Calculated properties

compound & symmetry & system & method & remark & result & measured \\
\hline
Si$_{2}$CGe & P3m1 & B substituting for Si (4-fold site), 1 in 18 & DFT (PBE) & doubtful: it includes the strain energy of another functional's geometry & substitution energy -0.93 eV & - \\
InSc$_{2}$YN$_{4}$ & I$\bar{4}$m2 & Ge substituting for In, under -0.75% of biaxial strain in the (001) plane, 1 in 5 & SevenNet-0 (machine-learned potential) & - & substitution energy 0.27 eV & - \\
PtZrS$_{2}$Te$_{2}$ & Pm & - & rev-vdW-DF2 & - & density of states within about 0.4 eV of the Fermi level 0.247 states/eV per atom & - \\
Al$_{2}$Ru$_{2}$LaB & P4/mmm & - & DFT (PBE) & - & lattice constant a 4.225 Å; lattice constant c 5.678 Å & a = 4.21, c = 5.661 Å (295 K, diffraction) \\
rhombohedral BFO & - & - & DFT (PBE) & - & calculated widest gap near the Fermi level 1.072 eV; calculated gap between filled and empty levels 1.072 eV & - \\
alpha-bismuth(III) selenide & - & 2D sheet, 3 layers & r2SCAN+D3(BJ) & - & electron affinity 5.06 eV & - \\
vacancy-ordered double perovskite rubidium hexachlorotellurate & Fm$\bar{3}$m & (111) facet, 6.1 Å film & HSE06@PBE & - & ionization energy 6.74 eV & - \\
In4GaP3As2 & R3m & (11-20) surface, 4.2 Å film & LAK & - & ionization energy 5.56 eV & - \\
AlRu$_{2}$Ti & P4/mmm & - & DFT (PBEsol) & - & formation energy -0.73 eV per atom & - \\
SnSiGe2 & R3m & - & DFT (PBEsol) & - & lattice constant a 4.121 Å; lattice constant c 20.26 Å & - \\
ZrHfN$_{2}$ & P$\bar{6}$m2 & - & DFT (PBE) & doubtful & mean Fermi velocity 5.839 10⁵ m/s & - \\
Li2AgIn & F-43m & (110) surface, 11.5 Å film & DFT (PBEsol) & - & density of states within about 0.2 eV of the Fermi level 0.410 states/eV per atom & - \\
TaV & P21/m & - & DFT (PBE) & - & lattice constant a 2.808 Å; lattice constant b 4.462 Å; lattice constant c 5.206 Å; density 12.01 g/cm³; mean distance to the nearest neighbour 2.667 Å; β of the conventional cell 100.6 ° & - \\
α-germanium monoselenide & - & 2D sheet, 1 layer & DFT-LDA & doubtful & electron effective mass 0.20 electron masses & - \\
MoTiN$_{2}$ & P$\bar{3}$m1 & (10$\bar{1}$0) facet, 12.2 Å film & DFT-LDA & - & work function 4.50 eV & - \\
HfTi2VO8 & Cm & - & r2SCAN meta-GGA & doubtful & hole mass (harmonic mean over directions) 5.623 m_e & - \\
In$_{2}$PSb & P3m1 & (11$\bar{2}$0) facet, 4.4 Å film & r2SCAN meta-GGA & doubtful: it includes the strain energy of another functional's geometry & surface energy 0.37 J/m² & - \\
low cristobalite (silicon dioxide) & - & neutral Si vacancy, 24-atom cell, O-rich & PBE+D3(BJ) & doubtful: it includes the strain energy of another functional's geometry & formation energy 7.27 eV & - \\
CGeSi$_{4}$ & Imm2 & (100) facet, 5.4 Å film & PET-OMAD-S (machine-learned potential) & - & surface energy 1.28 J/m² & - \\
KO3Br & R3m & (11-20) surface, 12.1 Å film & PET-OMat-S (machine-learned potential) & - & surface energy 0.10 J/m² & - \\
Mo$_{2}$WS$_{6}$ & Cm & 2D sheet, 2 layers & HSE06@PBE & - & calculated smallest direct gap 2.199 eV & - \\
CdAs$_{2}$ (cadmium diarsenide) & I4$_{1}$22 & under +1% of biaxial strain in the (001) plane & DFT (PBEsol) & - & lattice constant a 8.023 Å; lattice constant c 4.648 Å & unstrained CdAs2 (I4122): a = 7.95, c = 4.67 Å (powder, X-ray diffraction) \\
CaFCl & P6$_{3}$/mmc & (11$\bar{2}$0) facet, 5.9 Å film & SevenNet-0 (machine-learned potential) & - & surface energy 0.57 J/m² & - \\
W$_{3}$Nb$_{2}$C$_{2}$N$_{3}$ & P$\bar{6}$m2 & O substituting for C, 1 in 8 & DFT (PBE) & - & density of states within about 0.4 eV of the Fermi level 0.327 states/eV per atom & - \\
InScN$_{2}$ & P3m1 & - & r2SCAN meta-GGA & - & lattice constant a 3.257 Å; lattice constant c 15.77 Å & - \\
TlVO$_{3}$ (thallium metavanadate) & Pbcm & (010) facet, 21.9 Å film & DFT (PBEsol) & - & electron affinity 4.28 eV & - \\
SnSiGeO$_{6}$ & P1 & neutral O vacancy (site 6 of 6), 27-atom cell, from the pure elements & TPSS & doubtful: it includes the strain energy of another functional's geometry & formation energy 3.44 eV & - \\
β-gallium(II) sulfide & P6$_{3}$/mmc & 2D sheet, 4 layers & HSE06@PBE & - & ionization energy 6.19 eV & GaS (P63/mmc): ionisation energy = 6.5 eV (ultraviolet photoemission in ultrahigh vacuum) \\
MoW$_{3}$S$_{8}$ & P$\bar{6}$m2 & Bi substituting for S (site 1 of 4), 1 in 24 & r2SCANh & - & calculated widest gap near the Fermi level 0.314 eV; calculated gap between filled and empty levels 0.000 eV; largest spin moment on one atom 0.177 μB & Mo0.25W0.75S2 (alloy, P63/mmc): optical gap = 1.9 eV (1 layer, reflectance contrast at room temperature) \\
NiPdSeTe & P3m1 & - & DFT (PBE) & - & volume 18.9 Å³ per atom & - \\
zinc-blende gallium(III) nitride & F$\bar{4}$3m & - & rev-vdW-DF2 & - & volume 11.8 Å³ per atom & GaN (P63mc): volume = 11.52 Å³/atom (diffraction) \\
GeIn$_{2}$Te$_{4}$ & R3m & 2D sheet, 2 layers & r2SCAN+rVV10 & - & density of states within about 0.2 eV of the Fermi level 0.221 states/eV per atom & - \\